When trigonal RbAgGeF₆ in P3m1 (uniaxial [0001] strain of +0.8%) is calculated with HSE06@PBE, the theoretical minimum direct band gap is 5.082 eV.

When rhombohedral KScO₂ in R3̄m (uniaxial [11̄00] strain of +1.5%) is calculated with PBE, the theoretical minimum direct band gap is 4.112 eV.

When monoclinic Li₄YSbO₆ in C2 is calculated with GW (G₀W₀@PBEsol), the theoretical minimum direct band gap is 5.931 eV.

We ran mBJ on hexagonal ScInO₃ in P6₃/mmc (constrained to the ScGaO₃ lattice) and found that its theoretical minimum direct band gap is 5.168 eV.

We ran r2SCAN on KInTe2 in I4/mcm (on the lattice of TlInTe2) and found that its theoretical minimum direct band gap is 1.554 eV.

When orthorhombic Pb₃S₂Se in Immm (uniaxial [100] strain of -0.75%) is calculated with optB88-vdW, the theoretical minimum direct band gap is 0.599 eV.

We ran GW (G₀W₀@PBE) on monoclinic Ge₄SSe₃ in Pm (ε_biax = +1% in the (001) plane) and found that its theoretical minimum direct band gap is 1.405 eV.

When a sheet of Bi2Te2Se (+1.6% biaxial strain in its plane) is calculated with PBE0@PBE, the theoretical minimum direct band gap is 2.182 eV.

When InAl3P2As2 in R3m (-0.75% biaxial strain in the (0001) plane) is calculated with PBE, the theoretical minimum direct band gap is 1.808 eV.

When trigonal PbZnSeTe in P3m1 is calculated with PBE0@PBE, the theoretical minimum direct band gap is 2.840 eV.

When tetragonal K₂CdF₂Cl₂ in P4/mmm is calculated with r2SCAN+D3(BJ), the theoretical minimum direct band gap is 4.787 eV.

We ran PBE0@PBE on rhombohedral SiGe in R3̄m (under biaxial strain of +1% in the (0001) plane, other dimensions fixed) and found that its theoretical minimum direct band gap is 1.806 eV.

We ran PBE0@PBE on alpha-MoO₃ (+3.6% shear, axes [010] and [100]) and found that its theoretical minimum direct band gap is 4.949 eV. In experiments on MoO3 (orthorhombic alpha-MoO3, Pnma), the smallest direct gap is 3.2 eV (nanostructure, diffuse reflectance spectroscopy).

When cubic AlB₃P₄ in P4̄3m (uniaxial [111] strain of +1%) is calculated with GW (G₀W₀@PBEsol), the theoretical minimum direct band gap is 1.463 eV.

When monoclinic ZnSnF₆ in Pm (ε_biax = -1.5% in the (100) plane) is calculated with PBE0@PBE, the theoretical minimum direct band gap is 4.847 eV.

When orthorhombic WMo₂Si₆ in C222 (ε_biax = -3% in the (001) plane) is calculated with PBEsol (remark: doubtful: the gap is so narrow that the bands may be crossed or inverted), the theoretical minimum direct band gap is 0.561 eV.

We ran GFN1-xTB (tight binding) on an ultrathin sheet of WMoS₃Se and found that its theoretical minimum direct band gap is 1.753 eV.

When monoclinic SnSi₂O₆ in C2 is calculated with r2SCAN0, the theoretical minimum direct band gap is 6.604 eV.

We ran PBE on monoclinic HfSn₂GeO₈ in Pm and found that its theoretical minimum direct band gap is 2.213 eV.

We ran HSE03 on an ultrathin sheet of GeSe and found that its theoretical minimum direct band gap is 1.166 eV.

We ran PBE0 on tetragonal BaTiO₃ (+5.4% shear, axes [110] and [001]) (remark: doubtful: the cells may differ in a second way, such as a distortion that only some of them made, so their differences needn't come from the stated change) and found that its theoretical minimum direct band gap is 4.722 eV. Measurements on unstrained BaTiO3 (tetragonal, P4mm) find a smallest direct gap of 3.05 eV (single crystal, 298 K, from k^2 extrapolation, optical absorption edge).

We ran r2SCAN on rhombohedral CdPbSTe in R3m and found that its theoretical minimum direct band gap is 1.266 eV.

We ran WC on rhombohedral Sc₂InAlO₆ in R3 (ε_biax = +2% in the (0001) plane) and found that its theoretical minimum direct band gap is 3.522 eV.

We ran r2SCAN on orthorhombic SnWO₅ in Pmc2₁ (uniaxial [001] strain of +1%) and found that its theoretical minimum direct band gap is 2.063 eV.

We ran PBE on an ultrathin sheet of MoSSe and found that its theoretical minimum direct band gap is 1.702 eV.

When hexagonal GaHfN₂F in P6̄m2 is calculated with GW (G₀W₀@PBE), the theoretical minimum direct band gap is 2.443 eV.

When InAlO3 in R3c (+1% uniaxial strain along [1-100]) is calculated with SCAN, the theoretical minimum direct band gap is 3.021 eV.

We ran PBE on SiO2 in P6222 (-3% biaxial strain in the (0001) plane, other dimensions held) and found that its theoretical minimum direct band gap is 6.669 eV. In experiments on unstrained SiO2 (P42/mnm), the optical gap is 8.75 eV (single crystal, 290 K, optical absorption threshold).

When rhombohedral YAlO₃ in R3̄c is calculated with LAK, the theoretical minimum direct band gap is 5.936 eV.

We ran PBE+U on monoclinic MgZnGe₂O₆ in C2/c (constrained to the MgZnSi₂O₆ lattice) and found that its theoretical minimum direct band gap is 3.198 eV.

When cubic LaAlO₃ in Pm3̄m (+0.75% shear, axes [110] and [001]) is calculated with PBE0@PBE, the theoretical minimum direct band gap is 5.974 eV. Experimentally, unstrained LaAlO3 (perovskite, R-3c) has a band gap of 5.6 eV.

We ran PBE+D3(BJ) on BaZn2As2 in Pnma (+3% uniaxial strain along [100]) and found that its theoretical minimum direct band gap is 0.267 eV.